{"compound": "Na4(BH4)3Br (100) surface", "space_group": "No. 111", "method": "band alignment in G0W0 (on r2SCAN's bands)", "E_vac − E_VBM (G0W0, lowest-energy surface) [eV]": 9.10, "depth of the G0W0 conduction band minimum below the vacuum level at the most stable surface [eV]": -0.16}
{"compound": "Ba16LaCu7PaTe7O48", "space_group": "Cmmm", "method": "r2SCAN+U", "mean atomic volume [Å3/atom]": 14.3}
{"compound": "Bi2S", "space_group": "No. 164", "method": "r2SCAN+rVV10", "enthalpy of formation [eV atom⁻¹]": -0.20}
{"compound": "Li2IrO3", "space_group": "No. 2", "method": "r2SCAN", "incompressibility [GPa]": 133, "observed": "Li2IrO3 (C2/m): bulk modulus = 106 GPa (single crystal, synchrotron single-crystal XRD to 3.8 GPa)"}
{"compound": "Ba3LaCu4OSe4F3", "space_group": "P-1", "method": "r2SCAN", "net magnetic moment μ [Bohr magnetons per atom]": 0.00}
{"compound": "Y3Sc2Ga3O12", "space_group": "No. 73", "method": "r2SCAN", "incompressibility [GPa]": 162}
{"compound": "Gd2Ti2O7", "space_group": "No. 227", "method": "HSE06 (on a learned potential's structures, which DFT didn't relax again where its forces were small, with any size correction from that potential's own relaxations, and in HSE06's lattice)", "HSE06 migration barrier of interstitial H along the lowest-energy path [eV]": 0.5}
{"compound": "Pt8Be", "space_group": "No. 139", "system": "compare: mixture", "method": "BEEF-vdW", "formation energy calculated with the BEEF-vdW functional [eV atom⁻¹]": -0.112, "BEEF-vdW ensemble spread in E_form [eV atom⁻¹]": 0.049, "ensemble spread of the energy of decomposition into competing phases [meV atom⁻¹]": 24, "fraction of the ensemble in which it is lower in energy than the mixture of competing phases [%]": 0.00}
{"compound": "Y2SiBr2", "space_group": "No. 164", "method": "r2SCAN+D4", "net magnetic moment μ [Bohr magnetons per atom]": 0.00}
{"compound": "Cm3TaO7", "space_group": "No. 40", "method": "r2SCAN", "mean atomic volume [Å3/atom]": 14.4}
{"compound": "Sc2Te2Se", "space_group": "No. 166", "method": "r2SCAN", "mass density [g/cm³]": 4.94, "energy relative to competing phases [meV atom⁻¹]": 73, "atomization energy per atom [eV atom⁻¹]": 4.57}
{"compound": "Ca4LaAsTe4 (001) surface", "space_group": "No. 87", "method": "r2SCAN+rVV10", "γ_surf [J/m^2]": 0.50}
{"compound": "RbKNaTlF6", "space_group": "No. 4", "method": "HSEsol", "mean atomic volume [Å3/atom]": 17.8}
{"compound": "Gd3TaO4N2 (310) surface", "space_group": "No. 36", "method": "r2SCAN", "γ_surf [J/m^2]": 1.24}
{"compound": "MgSe", "space_group": "No. 36", "method": "r2SCAN", "mass density [g/cm³]": 3.54, "energy relative to competing phases [meV atom⁻¹]": 69, "atomization energy per atom [eV atom⁻¹]": 3.52, "observed": "MgSe (cubic): density = 4.2 g/cm³; MgSe (phase not stated): cohesive energy = 662 kJ/mol (heats of formation)"}
{"compound": "MnGaO3", "space_group": "No. 73", "method": "r2SCAN", "incompressibility [GPa]": 198}